Simulation summary

| Crystal | Symmetry | Case | Functional | Remark | Result | experiment |
|---|---|---|---|---|---|---|
| Ti3GeO8 | Amm2 | - | r2SCANh, of the electrons alone, at long wavelengths | - | birefringence 0.205; refractive index 2.369 | - |
| aluminium monotelluride (AlTe) | P6_3/mmc | - | AMSET without the carriers' screening of phonons (r2SCAN's bands fitted to HSE06's, with spin-orbit coupling) | - | mobility of electrons at 600 K by AMSET 67 cm²/(V s); peak power factor with electrons at 600 K by AMSET 32.2 μW/(cm K²); Seebeck coefficient with 10¹⁹ electrons per cm³ at 600 K by AMSET -397 μV/K; peak figure of merit with electrons at 600 K for an assumed lattice 1.01; mobility of electrons at 600 K by AMSET along the second-best axis 72 cm²/(V s); rate at which polar phonons scatter electrons in the pure crystal at 600 K 50.5 per ps | - |
| V2SiO5 | I4_1/amd | - | r2SCAN meta-GGA | - | energy of formation -2.80 eV/atom | - |
| spinel Yb2FeS4 | - | - | r2SCAN meta-GGA | - | density 5.53 g/cm³; energy above competing phases 47 meV/atom; cohesive energy 4.56 eV/atom; states at Fermi level 1.01 per eV per atom | - |
| Ca2In3Sn3 | R-3m | - | r2SCAN meta-GGA | - | resistivity at 300 K of a square wire 8 nm wide in r2SCAN 30.6 μΩ cm | - |
| 1T-moly disulfide (10-13) surface | P-3m1 | - | r2SCAN+rVV10 | perhaps lowered by a distortion | surface energy 0.29 J/m2 | - |
| fresnoite (Ba2TiSi2O8) | - | - | r2SCAN+U | without LO-TO splitting | top optical phonon 1036 cm-1 | - |
| thallium(I) metavanadate (TlVO3) | Pbcm | - | HSE06 hybrid DFT | - | electronic permittivity 3.78; lowest optical vibration at Γ 11 cm⁻¹; highest vibration at Γ, with the longitudinal shift 1020 cm⁻¹ | - |
| Cu3PTe2S2 | Pmn2_1 | - | r2SCAN meta-GGA | - | bulk modulus 66 GPa | - |
| barium magnesium tantalum oxide (Ba3MgTa2O9) | P6_3/mmc | - | HSE06 hybrid DFT | - | calculated band gap 5.18 eV | - |
| Ti3ON3 | I-43m | - | r2SCAN meta-GGA | - | lowest plasma frequency of any direction 2.07 eV; highest plasma frequency of any direction 2.07 eV; plasma frequency along a 2.07 eV; plasma frequency along b 2.07 eV; plasma frequency along c 2.07 eV; root-mean-square Fermi velocity 2.96 10⁵ m/s | - |
| Ho5Tl2Sb2 | Cmce | - | r2SCAN meta-GGA | - | shear modulus 34 GPa; Young's modulus 87 GPa | - |
| CaCd3O4 | Cmmm | - | r2SCAN meta-GGA | - | net moment 0.00 μB/atom | - |
| Pd5Se2 | C2/c | - | r2SCAN meta-GGA | - | width of the hyperbolic range of photon energy 0.00 eV; chroma C* 4; lightness L* 75; redness a* 1; yellowness b* 3; least plasma energy over polarisations 2.53 eV | - |
| B | Pnnm | - | r2SCAN meta-GGA | - | density 2.57 g/cm³; energy above competing phases 29 meV/atom; cohesive energy 6.16 eV/atom | density 2.52 g/cm³ (γ (orthorhombic)); B (rhombohedral, R-3m): cohesive energy 5.77 eV per atom |
| Y2ScN3 | P-3m1 | - | r2SCAN+rVV10 | - | energy of formation -2.06 eV/atom | - |
| monoclinic gallium sesquiselenide | - | temperature: 300 | HSE06 hybrid DFT | - | lattice thermal conductivity in its best direction at 300 K by the Boltzmann equation in HSE06 6.31 W/(m K); mean lattice thermal conductivity with one isotope of each element at 300 K by the Boltzmann equation in HSE06 5.26 W/(m K); share of the heat-carrying phonons' scattering that is by four-phonon collisions at 300 K by the Boltzmann equation in HSE06 11.0 %; free path beyond which half of the heat is carried at 300 K by the Boltzmann equation in HSE06 85.9 nm; lattice thermal conductivity along a at 300 K by the Boltzmann equation in HSE06 5.54 W/(m K); lattice thermal conductivity along b at 300 K by the Boltzmann equation in HSE06 4.37 W/(m K) | Ga2Se3 (α, F-43m): thermal conductivity 0.51 W/(m K) (300 K) |
| Li3Ba2NbN4 | C2/c | - | Boltzmann equation in r2SCAN | - | mean width of the phonons, as a share of their frequency, at 300 K by the Boltzmann equation in r2SCAN 38.97 % | - |
| ZnAl2GeN4 | Pmn2_1 | temperature: 300 | r2SCAN meta-GGA | - | lattice thermal conductivity in its best direction at 300 K by the Boltzmann equation in r2SCAN 77.98 W/(m K); mean lattice thermal conductivity with one isotope of each element at 300 K by the Boltzmann equation in r2SCAN 78.56 W/(m K); share of the heat-carrying phonons' scattering that is by four-phonon collisions at 300 K by the Boltzmann equation in r2SCAN 2.9 %; free path beyond which half of the heat is carried at 300 K by the Boltzmann equation in r2SCAN 619.4 nm; lattice thermal conductivity along a at 300 K by the Boltzmann equation in r2SCAN 76.88 W/(m K); lattice thermal conductivity along b at 300 K by the Boltzmann equation in r2SCAN 65.55 W/(m K) | - |
| DyMnFe | Imma | (211) surface | r2SCAN meta-GGA | - | surface energy 1.45 J/m2 | - |
| BaZnOTe | P6_3mc | - | r2SCAN meta-GGA | - | lattice thermal conductivity in its best direction at 300 K by the Boltzmann equation in r2SCAN 5.35 W/(m K); rise in the lattice thermal conductivity in r2SCAN at 300 K with one isotope of each element 1.3 % | - |
| NaNb2O4 | Pbcm | - | r2SCAN meta-GGA | - | energy of formation -2.56 eV/atom | - |
| boron trisulfide (B2S3) | P2_1/c | - | r2SCAN+rVV10 | - | volume 19.7 Å³/atom | volume 20.04 Å³/atom (diffraction) |
| kyanite (Al2SiO5) | P-1 | - | r2SCAN meta-GGA | - | density 3.67 g/cm³; energy above competing phases -6 meV/atom; cohesive energy 6.46 eV/atom | density 3.675 g/cm³ (kyanite, X-ray density) |
| PbDy2Te4 | P2/m | - | HSE06 hybrid DFT | 4f levels left out | calculated band gap 1.69 eV | - |
| SrSn3Se4 | Pm-3m | - | r2SCAN+rVV10 | - | shear modulus 29 GPa; Young's modulus 73 GPa | - |
| Zr5S2 | C2/c | - | r2SCAN meta-GGA | - | energy of formation -1.01 eV/atom | - |
| MgZnSi2Sb4 | I-4 | temperature: 300, mass of: Sb, mass: 31.0 | Boltzmann equation in r2SCAN, with Sb's mass set to 31 | - | mean lattice thermal conductivity at 300 K by the Boltzmann equation in r2SCAN, with one element's mass changed 10.50 W/(m K); lattice thermal conductivity in its best direction at 300 K by the Boltzmann equation in r2SCAN, with one element's mass changed 10.70 W/(m K); lattice thermal conductivity in its worst direction at 300 K by the Boltzmann equation in r2SCAN, with one element's mass changed 10.10 W/(m K); ratio of the best direction's lattice thermal conductivity to the worst's at 300 K by the Boltzmann equation in r2SCAN, with one element's mass changed 1.06; mean lattice thermal conductivity with one isotope of each element at 300 K by the Boltzmann equation in r2SCAN, with one element's mass changed 10.77 W/(m K); mean width of the phonons, as a share of their frequency, at 300 K by the Boltzmann equation in r2SCAN, with one element's mass changed 1.03 % | - |
| Sc2MgGe2 (1 1 0) surface | P4/mbm | - | r2SCAN meta-GGA | - | work function 3.51 eV | - |
| MgCd4O5 | I-4 | - | r2SCAN meta-GGA | - | lattice thermal conductivity along a at 300 K by the Boltzmann equation in r2SCAN 8.32 W/(m K); lattice thermal conductivity along b at 300 K by the Boltzmann equation in r2SCAN 8.32 W/(m K); lattice thermal conductivity along c at 300 K by the Boltzmann equation in r2SCAN 6.60 W/(m K); free path beyond which half of the heat is carried at 300 K by the Boltzmann equation in r2SCAN 86.3 nm; mean lattice thermal conductivity with one isotope of each element at 300 K by the Boltzmann equation in r2SCAN 7.90 W/(m K); share of the heat-carrying phonons' scattering that is by four-phonon collisions at 300 K by the Boltzmann equation in r2SCAN 12.8 % | - |
| Mg2PN3 | Cmc21 | - | r2SCAN's bands and phonons, by Fröhlich's formula | - | Fröhlich coupling α of the more strongly coupled carrier, with r2SCAN's phonons 2.1 | - |
| Dy4P3 (01-18) surface | R-3m | - | r2SCAN meta-GGA | - | surface energy 0.86 J/m2 | - |